DFT results

Task: estimate the LAK result for Sb substituting for Si in Ti3Co3GeSi2 (P-62m) (16.7% Sb).
Answer: D(E) averaged from about 0.4 eV below to about 0.4 eV above EF 0.646 states/eV per atom

Q: What does LDA give for Be5Fe2Al4 (C2/m, No. 12)?
A: The D(E) averaged from about 0.4 eV below to about 0.4 eV above EF is 0.374 states/eV per atom.

Task: estimate the PBE result for a B dopant on a N site (B_N) in delta-TiN (1 in 16).
Answer: D(E) averaged from about 0.4 eV below to about 0.4 eV above EF 0.418 states/eV per atom

Q: What does PBE give for Co3PdSi4 (R3, No. 146)?
A: The D(E) averaged from about 0.4 eV below to about 0.4 eV above EF is 0.366 states/eV per atom.

Task: estimate the r²SCAN result for Sn6C5Ge (P3m1, No. 156).
Answer: D(E) averaged from about 0.4 eV below to about 0.4 eV above EF 0.165 states/eV per atom

Task: estimate the RPBE result for NbWSe3Te (P3m1, No. 156) (remark: doubtful).
Answer: D(E) averaged from about 0.4 eV below to about 0.4 eV above EF 0.467 states/eV per atom

Task: estimate the LDA result for HfAl (P-6m2).
Answer: D(E) averaged from about 0.4 eV below to about 0.4 eV above EF 0.936 states/eV per atom

Task: estimate the PBE result for Cr4FeRu3N2 (I4/mmm).
Answer: D(E) averaged from about 0.4 eV below to about 0.4 eV above EF 1.131 states/eV per atom

Q: What does r²SCAN give for the neutral H interstitial (H_i) in TaWSe3Te (P3m1, No. 156) (24-atom cell)?
A: The D(E) averaged from about 0.4 eV below to about 0.4 eV above EF is 0.303 states/eV per atom.

Q: What does r²SCAN give for a neutral vacancy on the C sublattice (V_C) (site 2 of 2) in CSi2 (P3m1, No. 156) (24-atom cell)?
A: The D(E) averaged from about 0.4 eV below to about 0.4 eV above EF is 0.269 states/eV per atom.

Q: What does r²SCAN give for a neutral Si-on-Pd antisite (Si_Pd) in GdRuPdSi2 (I-4m2, No. 119) (25-atom cell)?
A: The D(E) averaged from about 0.4 eV below to about 0.4 eV above EF is 0.462 states/eV per atom, the spin polarization ratio near the Fermi energy is -1.49 %, the net magnetic moment of the simulation cell (spin only) is 36.05 μB and the largest local spin magnetic moment μ_spin is 7.081 μB.

Task: estimate the PBE result for a Cu dopant on a Ni site (Cu_Ni) in NiCoSi4 (R-3m, No. 166) (1 in 4).
Answer: D(E) averaged from about 0.4 eV below to about 0.4 eV above EF 0.218 states/eV per atom

Task: estimate the PBE result for a Bi dopant on a Si site (Bi_Si) (site 1 of 3) in Si4GeSn3 (P2, No. 3) (6.25% Bi) (remark: doubtful).
Answer: D(E) averaged from about 0.4 eV below to about 0.4 eV above EF 0.146 states/eV per atom

Task: estimate the optB88-vdW result for a Sb dopant on a Ge site (Sb_Ge) in WGeSi (I4mm, No. 107) (1 in 9).
Answer: D(E) averaged from about 0.4 eV below to about 0.4 eV above EF 0.204 states/eV per atom

Task: estimate the PBEsol result for an O dopant on a N site (O_N) (next to 3 Mo and 3 W) in WMo3N4 (P-6m2, No. 187) (1 in 16).
Answer: D(E) averaged from about 0.4 eV below to about 0.4 eV above EF 0.423 states/eV per atom

Q: What does r²SCAN give for LiAgPdH2 (Cmcm, No. 63)?
A: The D(E) averaged from about 0.4 eV below to about 0.4 eV above EF is 0.104 states/eV per atom and the mixing enthalpy with respect to I4/mmm Li2PdH2 and I4/mmm Ag2PdH2 is -6.766 meV/atom.

Q: What does PBEsol give for HfTaMoNb2C5 (Imm2, No. 44)?
A: The D(E) averaged from about 0.4 eV below to about 0.4 eV above EF is 0.376 states/eV per atom.

Task: estimate the r²SCAN result for a S dopant on an I site (S_I) in La2Al2I (P63/mmc, No. 194) (25% S).
Answer: D(E) averaged from about 0.4 eV below to about 0.4 eV above EF 0.423 states/eV per atom

Task: estimate the PBE result for a N dopant on a C site (N_C) in CrCTe (Pmn21, No. 31) (25% N).
Answer: D(E) averaged from about 0.4 eV below to about 0.4 eV above EF 0.430 states/eV per atom, spin polarization ratio near the Fermi energy 56.08 %, net magnetic moment of the simulation cell (spin only) 9.756 μB and largest local spin magnetic moment μ_spin 2.232 μB

Task: estimate the r²SCAN result for a neutral W-on-Cr antisite (W_Cr) in WCr2P3 (P-6m2, No. 187) (24-atom cell).
Answer: D(E) averaged from about 0.4 eV below to about 0.4 eV above EF 0.468 states/eV per atom

Task: estimate the MS2 result for a W dopant on a Ta site (W_Ta) in HfTaC2 (R-3m, No. 166) (25% W).
Answer: D(E) averaged from about 0.4 eV below to about 0.4 eV above EF 0.282 states/eV per atom

Task: estimate the LDA result for a neutral Ge vacancy in Si4Ge3C (P-43m) (32-atom cell).
Answer: D(E) averaged from about 0.4 eV below to about 0.4 eV above EF 0.234 states/eV per atom

Task: estimate the LDA (VWN) result for an Au dopant on a Pt site (Au_Pt) in FePtNi6 (Fm-3m, No. 225) (1 in 4).
Answer: D(E) averaged from about 0.4 eV below to about 0.4 eV above EF 1.216 states/eV per atom, spin polarization ratio near the Fermi energy -51.01 % and largest local spin magnetic moment μ_spin 2.917 μB

Task: estimate the BLYP result for Pb2FeTaO6 (P4/mmm, No. 123) (remark: not the ground state).
Answer: D(E) averaged from about 0.4 eV below to about 0.4 eV above EF 0.259 states/eV per atom, spin polarization ratio near the Fermi energy -42.85 % and largest local spin magnetic moment μ_spin 3.298 μB
Measurements on Pb2FeTaO6 (alloy, R3m) find an ordered moment of 3.08 μB (for Fe, 10 K, neutron powder diffraction).